First-principles data

| Crystal | Symmetry | System | Method | Remark | Mean electron mass [electron masses] | measured |
|---|---|---|---|---|---|---|
| Ge3N8Sn3 | P-6 | +2% biaxial strain in the (0001) plane | PBE | doubtful: the gap is so narrow that the bands may be inverted | 0.12 | - |
| 4H-SZn | - | +1.5% biaxial strain in the (0001) plane | PBE | - | 0.17 | unstrained SZn (F-43m): electron mass = 0.2 m_e (infrared cyclotron resonance in pulsed fields) |
| beta-CSi | - | +1.5% uniaxial strain along [110] | GFN1-xTB (tight binding) | doubtful: the result may have an error that comes from the set-up or the analysis | 0.44 | unstrained CSi (zincblende, F-43m): electron mass = 0.31 m_e |
| ScCu2InO4 | C2/m | +3% biaxial strain in the (010) plane, other dimensions held | PBEsol+U | - | 0.45 | - |
| AuCs3Te | P6_3/mmc | - | PBE | - | 0.57 | - |
| Na2MgC2O6 | R-3 | at 7.5 GPa | PBEsol | - | 1.24 | - |
| cubic RbPbI3 | Pm-3m | - | AM05 | - | 0.16 | - |
| Pb2ZrSnO6 | P4mm | - | revTPSS | - | 0.34 | - |
| SnGeSi2O8 | Pm | - | LDA | - | 0.34 | - |
| AuInCo4Se8 | F-43m | - | r2SCAN | - | 0.45 | - |
| Al4SSe3 | - | ultrathin sheet | PBEsol | doubtful | 0.50 | - |
| Mg5O6Zn | Cmmm | at 7.5 GPa | PBEsol | - | 0.34 | - |
| O5Ta2 | Cmmm | +1.5% uniaxial strain along [100] | PW91 | doubtful | 0.40 | - |
| FeO4Ta | P2_1/c | - | PBE | doubtful | 2.52 | - |
| BaHfO6SrZr | P4/nmm | - | PBEsol | - | 0.47 | - |
| Ge5Si3Sn2 | C2 | - | PBE | doubtful | 0.13 | - |